GeSi3O8 (P3), -1.5% biaxial strain in the (0001) plane by PBE => hole effective mass (harmonic mean over directions) 1.942 m₀, energy relative to the unstrained structure 2.006 meV/atom, mean biaxial stress (tension positive) -1.046 GPa
HfZr₂SiO₈ (Pmm2, #25) by PBE => hole effective mass (harmonic mean over directions) 1.441 m₀
CuMnO₂ (P-1, #2), under 5 GPa by LAK => hole effective mass (harmonic mean over directions) 2.277 m₀, highest spin moment of any atom 3.654 μ_B; vs expt.: CuMnO2 (triclinic, magnetically ordered, P-1) at ambient pressure: ordered moment 3.05 μB (powder, for Mn, earlier neutron diffraction)
Cs₃YBr₆ (Fm-3m, #225), under 1.5 GPa by r²SCAN (remark: doubtful) => hole effective mass (harmonic mean over directions) 2.324 m₀